First-principles data

## W2HgAsS3 in P-6m2
HSE06 hybrid DFT results
atomic volume: 28.1 Å³/atom

## zinc-blende CdTe in F-43m
vdW-DF3-opt2 results
atomic volume: 35.0 Å³/atom
experimental value: volume = 34.01 Å³/atom (diffraction)

## Sr-Tl-Pb compound SrTl2Pb in P4/mmm
GGA-PBEsol results
atomic volume: 29.4 Å³/atom

## zirconium titanium telluride ZrTiTe4 in P-3m1
r2SCAN+rVV10 results
atomic volume: 29.0 Å³/atom

## cesium sodium hydride CsNaH2 in P4/nmm
r2SCAN+rVV10 results
atomic volume: 21.9 Å³/atom

## Na2TeO3 in P21/c
r2SCAN+rVV10 results
atomic volume: 14.5 Å³/atom
experimental value: volume = 14.67 Å³/atom (diffraction)

## magnesium gallium nitride MgGa2N2 in P6_3/mmc
HSE06 hybrid DFT results
atomic volume: 11.6 Å³/atom

## Na-Ba-Bi compound NaBaBi in P6_3/mmc
r2SCAN+rVV10 results
atomic volume: 37.1 Å³/atom
experimental value: NaBaBi (P-62m): volume = 36.16 Å³/atom (diffraction)

## V2Li3OF7 in Cm
r2SCAN+U results
atomic volume: 11.0 Å³/atom

## AlTe6I3 in R-3c
r2SCAN+D4 results
atomic volume: 35.8 Å³/atom

## magnesium nickel silicide MgNiSi in Pnma
r2SCAN meta-GGA results
atomic volume: 14.1 Å³/atom

## cubic In2CdS4
r2SCAN meta-GGA results
atomic volume: 23.2 Å³/atom
experimental value: volume = 22.48 Å³/atom (diffraction)

## magnesium chloride MgCl2 in I-42d
r2SCAN+rVV10 results
atomic volume: 26.6 Å³/atom
experimental value: MgCl2 (P-3m1): volume = 22.68 Å³/atom (diffraction)

## BiPO4 in I41/amd
r2SCAN+rVV10 results
atomic volume: 12.9 Å³/atom
experimental value: BiPO4 (P21/m): volume = 13.44 Å³/atom (diffraction)

## W2Se3S in P-6m2
optB86b-vdW results
atomic volume: 19.9 Å³/atom

## yttrium aluminum silicide YAlSi in P6_3/mmc
r2SCAN meta-GGA results
atomic volume: 20.1 Å³/atom
experimental value: YAlSi (Cmcm): volume = 19.57 Å³/atom (diffraction)

## ZrNHCl2 in Pnma
r2SCAN+rVV10 results
atomic volume: 18.8 Å³/atom

## potassium gold arsenide K2AuAs in Cmme
r2SCAN+rVV10 results
atomic volume: 30.4 Å³/atom

## Sr2PtAgP2 in Pmma
r2SCAN+rVV10 results
atomic volume: 22.4 Å³/atom

## calcium bismuth telluride CaBi2Te4 in R-3m
r2SCAN+rVV10 results
atomic volume: 34.4 Å³/atom

## ZnAg2SiO4 in Pc
r2SCAN meta-GGA results
atomic volume: 13.0 Å³/atom
experimental value: volume = 12.98 Å³/atom (diffraction)

## KNbSiO5 in P41
DFT-LDA results
atomic volume: 14.6 Å³/atom

## palladium indium boride Pd6In2B in Fm-3m
r2SCAN meta-GGA results
atomic volume: 15.1 Å³/atom

## orthorhombic perovskite PbBaO3
r2SCAN meta-GGA results
atomic volume: 15.8 Å³/atom
experimental value: volume = 15.44 Å³/atom (diffraction)

## AcSb2O4I in C2/m
r2SCAN+rVV10 results
atomic volume: 20.4 Å³/atom

## PbGe2Se3 in Cmc21
optB88-vdW results
atomic volume: 26.1 Å³/atom

## gamma-AgI
r2SCAN+rVV10 results
atomic volume: 34.6 Å³/atom
experimental value: volume = 34.31 Å³/atom (diffraction)

## HgPb5Bi2 in Pmmm
r2SCAN+rVV10 results
atomic volume: 30.1 Å³/atom

## lanthanum osmium iridium iodide La2OsIrI in P-6m2
r2SCAN+rVV10 results
atomic volume: 28.8 Å³/atom

## AsOBr in P2_1/c
r2SCAN+D4 results
atomic volume: 24.2 Å³/atom

## Cu-Be compound CuBe4 in P-3m1
r2SCAN meta-GGA results
atomic volume: 8.9 Å³/atom

## Sc-Sn compound ScSn in I4_1/amd
r2SCAN meta-GGA results
atomic volume: 23.8 Å³/atom